Calculated properties

Compound & Space group & System & Method & Remark & Volume [Å³/atom] & experimental value \\
\hline
InAl5P2Bi4 & Cm & - & PBEsol & - & 28 & - \\
BTe & No. 42 & - & vdW-DF-C09 & - & 21 & - \\
BaMgCu & P4/nmm & +1% biaxial strain in the (001) plane & PBEsol & - & 28 & - \\
Cu2SnSb & P-6m2 & - & PET-OMat-S (machine-learned potential) & - & 19 & - \\
Pb2Te2Se & Cmcm & - & PBEsol & - & 31 & - \\
Ca5Au4Mg & P4/mmm & - & SevenNet-0 (machine-learned potential) & - & 26 & - \\
La$_4$IrO$_7$ & No. 12 & at 2 GPa & MACE-MPA-0 (machine-learned potential) & - & 15 & - \\
Co2BiSbO8 & Immm & - & MACE-MPA-0 (machine-learned potential) & - & 12 & - \\
BaZn & No. 62 & - & PBEsol & doubtful & 33 & - \\
La$_6$GePb$_2$ & No. 38 & - & HSE06 & - & 33 & - \\
Sc$_5$Co$_4$Pb & No. 123 & - & PET-OMat-S (machine-learned potential) & - & 17 & - \\
Ca$_2$LaInS$_4$ & No. 65 & - & r2SCAN & - & 26 & - \\
Ba$_2$PtCuAl$_4$ & No. 38 & - & HSEsol & - & 24 & - \\
SiSn & No. 8 & biaxially strained by -0.5% in the (001) plane & LDA & - & 28 & - \\
CdZnGeSe4 & I-4 & -3% biaxial strain in the (001) plane & PBEsol & - & 24 & - \\
paraelectric LiTaO$_3$ & - & - & PET-OMat-S (machine-learned potential) & - & 11 & LiTaO3 (R3c): volume = 10.56 Å³/atom (diffraction) \\